Calculated properties

Within PBE+D3, orthorhombic ordered In0.5Al0.5P in Pmc21 is found to have an orientationally averaged effective hole mass (harmonic average) of 0.313 m0.
Y2TaNbO8 in P-4m2 (1 + 1 superlattice) was studied in DFT-PBE, where its orientationally averaged effective hole mass (harmonic average) equals 2.872 m0.
Within DFT-PBE, chalcopyrite AgAlSe2 is found to have an orientationally averaged effective hole mass (harmonic average) of 0.368 m0.
OsAsP in P2/m (1 + 1 superlattice) was studied in DFT-PBEsol, where its orientationally averaged effective hole mass (harmonic average) equals 0.303 m0 and its highest Gamma-point phonon wavenumber of the calculated cell equals 473.8 cm-1.
MoTeSe in R3m was studied in PBE+D3(BJ), where its orientationally averaged effective hole mass (harmonic average) equals 1.063 m0, its Hill shear modulus equals 37.29 GPa, its modulus of elasticity (Hill average) equals 90.84 GPa, its elastic stiffness coefficient c11 equals 158.8 GPa, its elastic stiffness coefficient c12 equals 37.06 GPa and its elastic stiffness coefficient c13 equals 21.16 GPa.
monoclinic PtAs2 in C2/c was studied in DFT-PBEsol (remark: doubtful), where its orientationally averaged effective hole mass (harmonic average) equals 1.002 m0.
tetragonal ZnSnO2 in P4mm (superlattice period 1 + 1) was studied in PBE+D3(BJ) (remark: doubtful), where its orientationally averaged effective hole mass (harmonic average) equals 1.013 m0.
monoclinic ordered Zn0.25Cd0.25Hg0.5S in Pm (superlattice period 1 + 1) was studied in DFT-PBE, where its orientationally averaged effective hole mass (harmonic average) equals 0.184 m0.
Within DFT-PBE, trigonal Cs2PtC2 in P-3m1 (remark: doubtful) is found to have an orientationally averaged effective hole mass (harmonic average) of 0.382 m0.
Within RPBE, trigonal ordered Mo0.5W0.5S0.5Se1.5 in P3m1 (superlattice period 2 + 2) is found to have an orientationally averaged effective hole mass (harmonic average) of 0.865 m0.
H2Cd2O2BrCl in P3m1 (3 + 3 superlattice) was studied in DFT-PBE, where its orientationally averaged effective hole mass (harmonic average) equals 0.923 m0.
Within DFT-r2SCAN, Hf2GeSiO8 in I-4 (remark: doubtful) is found to have an orientationally averaged effective hole mass (harmonic average) of 1.477 m0.
rhombohedral CsLuSe2 in R-3m was studied in DFT-r2SCAN, where its orientationally averaged effective hole mass (harmonic average) equals 0.438 m0.
monoclinic ScGaAlBP4 in Pm (superlattice period 1 + 1) was studied in RPBE (remark: doubtful), where its orientationally averaged effective hole mass (harmonic average) equals 0.619 m0.
Within RPBE, SiGeN2O in Cm (2 + 2 superlattice) is found to have an orientationally averaged effective hole mass (harmonic average) of 2.832 m0.
Within DFT-PBE, trigonal ordered Cd0.5Zn0.5Se0.5Te0.25S0.25 in P3m1 (superlattice period 2 + 2) is found to have an orientationally averaged effective hole mass (harmonic average) of 0.221 m0.
Within PBEsol+D3(BJ), orthorhombic InAl2N3 in Imm2 (remark: doubtful) is found to have an orientationally averaged effective hole mass (harmonic average) of 1.322 m0.
monoclinic KTlPb2I6 in C2/m (superlattice period 2 + 2) was studied in DFT (LDA), where its orientationally averaged effective hole mass (harmonic average) equals 0.493 m0.
monoclinic ordered Sn0.5Ge0.5Se0.5Te0.5 in Pm was studied in rVV10, where its orientationally averaged effective hole mass (harmonic average) equals 0.289 m0.
Within RPBE, rhombohedral BiAlO3 in R3c is found to have an orientationally averaged effective hole mass (harmonic average) of 1.545 m0.
hexagonal GeSi2C3 in P63mc was studied in DFT-PBEsol, where its orientationally averaged effective hole mass (harmonic average) equals 0.578 m0.
Within DFT-PBE, rhombohedral Pb3CdSe2S2 in R3m (superlattice period 2 + 2) is found to have an orientationally averaged effective hole mass (harmonic average) of 0.261 m0.
tetragonal BaPbHfSnO6 in P4mm (superlattice period 1 + 1) was studied in DFT-PBEsol (remark: doubtful), where its orientationally averaged effective hole mass (harmonic average) equals 1.708 m0.
trigonal InBN2 in P3m1 was studied in DFT-PBEsol, where its orientationally averaged effective hole mass (harmonic average) equals 0.376 m0.
Within DFT-PBEsol, tetragonal ordered AlP0.5As0.5 in P-4m2 is found to have an orientationally averaged effective hole mass (harmonic average) of 0.286 m0.
Within DFT-PBE, tetragonal ordered Mg0.25Cd0.25Zn0.5O in P4/mmm (superlattice period 1 + 1) (remark: doubtful: the gap is so narrow that the bands may be inverted) is found to have an orientationally averaged effective hole mass (harmonic average) of 0.643 m0.
Within DFT-PBE, chalcopyrite CuGaS2 in I-42d is found to have an orientationally averaged effective hole mass (harmonic average) of 0.322 m0. In experiments on it, the hole mass is 0.69 m_e (single crystal, Hall-effect analysis).
Within DFT-PBEsol, ScTlSeS in P2/m (1 + 1 superlattice) is found to have an orientationally averaged effective hole mass (harmonic average) of 0.233 m0.
orthorhombic ordered In0.75Al0.25As0.5P0.5 in Amm2 (superlattice period 1 + 1) was studied in DFT-PBE, where its orientationally averaged effective hole mass (harmonic average) equals 0.087 m0.
rhombohedral Mg2PI in R3m was studied in GLLB-SC (remark: doubtful), where its orientationally averaged effective hole mass (harmonic average) equals 0.586 m0.
ZrSnS3Te in P1 (3 + 3 superlattice) was studied in DFT-PBE, where its orientationally averaged effective hole mass (harmonic average) equals 4.002 m0.
Within DFT-r2SCAN, CsLaHfZrO6 in Amm2 (2 + 2 superlattice) is found to have an orientationally averaged effective hole mass (harmonic average) of 1.431 m0.